Computed values

Formula, Space group, Theory, Remark, Mean atomic volume [Å³/atom], measured
SSeSr₆Te₄, "C2/m, no. 12", PBEsol, -, 33.4, -
Al₂In₂Se₃Te, "Pm, no. 6", MACE-MPA-0+D3(BJ) (machine-learned potential), -, 28.8, -
O₆SnV₂, "Cm, no. 8", r2SCAN, -, 11.2, -
Cu₅Ni₂Pt₄W, "Cm, no. 8", SevenNet-l3i5 (machine-learned potential), doubtful: it relaxed to a cell whose proportions differ from the given one's by over 8%, 13.3, -
As₃CuGe₂, "Cc, no. 9", r2SCAN, -, 22.0, -
Zr2N2O, I4/mmm, SevenNet-0 (machine-learned potential), -, 18.3, -
CoMo₅Nb₆, "Immm, no. 71", r2SCAN, -, 16.3, -
AgK₂LiS₄Ti, "P1, no. 1", LDA, -, 22.2, -
NbSe₄Ti, "C2/m, no. 12", PET-OMAD-S (machine-learned potential), -, 24.0, -
HfN₄NbVZr, "P1, no. 1", HSE06, -, 10.9, -
Mo₂S₃Te, "Pmc2₁, no. 26", rVV10, -, 20.6, -
CoGa2, Fm-3m, r2SCAN, -, 14.6, -
AgAl₂SiSr, "Imm2, no. 44", PET-MAD-S 1.6 (machine-learned potential), -, 20.8, -
Pd3InSn2, Cmcm, PET-OMAD-S (machine-learned potential), -, 19.8, -
MgPd₃Y₂, "P4/mmm, no. 123", MACE-MPA-0 (machine-learned potential), -, 20.0, -
Cu₄Ge₂S₅Se, "P1, no. 1", HSE06, -, 19.1, -
CsRbSe, "P4/nmm, no. 129", r2SCAN, -, 46.8, -
AgBaFS, "P4/nmm, no. 129", HSE06, -, 21.2, -
Ag₄GeSiTe₆, "Cm, no. 8", r2SCAN, -, 30.9, -
Ba₂Bi₂Ge, "C2/m, no. 12", PET-OMAD-S+D3(BJ) (machine-learned potential), -, 33.9, -
Bi₂Ga₂Sb₂Te₉, "C2/m, no. 12", rVV10, -, 33.2, -
C₄Hf₃O₂S₂Zr₅, "Pm, no. 6", PBEsol, -, 13.5, -
L12 Rh₃Ta, -, PBEsol+D3(BJ), -, 13.9, volume 14.38 Å³/atom (diffraction)
Co₂Fe₃Mn, "P-3m1, no. 164", PET-OMat-S (machine-learned potential), -, 11.2, -
TiPdSi, P-62m, PBEsol, -, 14.5, -
Cl₃Li₂Tl, "P-4m2, no. 115", LDA, -, 21.2, -
Mo₂Pd₇PtW₂, "Pmm2, no. 25", EAM (force field), -, 15.9, -
Bi₄In₈SSe₃, "C222, no. 21", HSE06, -, 27.4, -
Hf₃NSi, "Cmcm, no. 63", PBEsol, -, 15.5, -
Cu₂MgS₃SiTe, "Pmn2₁, no. 31", HSE06, -, 20.8, -
B₂Ce₂PtRh₅, "I4/mmm, no. 139", PBEsol, -, 14.9, -
BiInRh, "F-43m, no. 216", MACE-MPA-0 (machine-learned potential), -, 23.6, -